Experiment gives Hg0.2Cd0.8Te (alloy, F-43m) a band gap of 1.05 eV (300 K, optical transmission). We ran HSE06+D3 on ordered Hg0.2Cd0.8Te [#160] and found that its calculated minimum direct band gap is 1.13 eV, its calculated electronic band gap E_g with SOC included is 0.82 eV, its density ρ is 6.38 g/cm3 and its formation energy ΔE_cp relative to the most competing phases is 2 meV per atom. When KLiTe [#129] is calculated with HSEsol, the calculated minimum direct band gap is 3.30 eV, the calculated electronic band gap E_g with SOC included is 3.03 eV, the density ρ is 3.31 g/cm3 and the formation energy ΔE_cp relative to the most competing phases is -59 meV per atom. We ran HSE06 hybrid DFT on SrGa2Te2Se2 [#66] and found that its calculated minimum direct band gap is 2.11 eV and its calculated electronic band gap E_g with SOC included is 1.66 eV. When AgMnBr4 [#14] is calculated with HSE06 hybrid DFT, the calculated minimum direct band gap is 0.30 eV. In the lab, TeSeO4 (Cc) shows a density of 4.927 g/cm³ (X-ray diffraction). We ran HSE06 hybrid DFT on TeSeO4 [Ima2] and found that its calculated minimum direct band gap is 4.44 eV, its calculated electronic band gap E_g with SOC included is 4.15 eV, its density ρ is 4.63 g/cm3 and its formation energy ΔE_cp relative to the most competing phases is -22 meV per atom. When CuHg2BSe4 [#82] is calculated with HSEsol, the calculated minimum direct band gap is 0.79 eV, the calculated electronic band gap E_g with SOC included is 0.69 eV, the density ρ is 7.56 g/cm3 and the formation energy ΔE_cp relative to the most competing phases is 23 meV per atom. When Ag2PbGeSe4 [#23] is calculated with HSE06 hybrid DFT, the calculated minimum direct band gap is 1.03 eV and the calculated electronic band gap E_g with SOC included is 0.11 eV. When Ga2GeO5 [#58] is calculated with HSE06 hybrid DFT, the calculated minimum direct band gap is 4.51 eV. When LiSbO2 [#15] is calculated with HSE06 hybrid DFT, the calculated minimum direct band gap is 3.22 eV. When CaTiGeO5 [#14] is calculated with HSE06 hybrid DFT, the calculated minimum direct band gap is 4.87 eV, the density ρ is 4.10 g/cm3 and the formation energy ΔE_cp relative to the most competing phases is -22 meV per atom. We ran r2SCAN meta-GGA on Sc2Sn3O9 [#193] and found that its calculated minimum direct band gap is 1.72 eV. We ran HSE06 hybrid DFT on ordered Ba0.5Sr0.5PbO3 [#26] and found that its calculated minimum direct band gap is 1.14 eV and its calculated electronic band gap E_g with SOC included is 1.12 eV. When BiCd2O2(AsO4) [#36] is calculated with HSE06 hybrid DFT, the calculated minimum direct band gap is 3.73 eV. Experimentally, CsTi0.5W1.5O6 (alloy, Fd-3m) has a band gap of 3.5 eV (diffuse reflectance). We ran HSE06 hybrid DFT on Cs2TiW3O12 [#166] and found that its calculated minimum direct band gap is 3.96 eV and its calculated electronic band gap E_g with SOC included is 3.68 eV. We ran HSE06 hybrid DFT on Ag3AsSe3 [#161] and found that its calculated minimum direct band gap is 1.81 eV. Experiment gives Sb2S3 (Pnma) a smallest direct gap of 1.72 eV (single crystal, direct, optical absorption). When stibnite Sb2S3 is calculated with r²SCAN+rVV10, the calculated minimum direct band gap is 1.60 eV.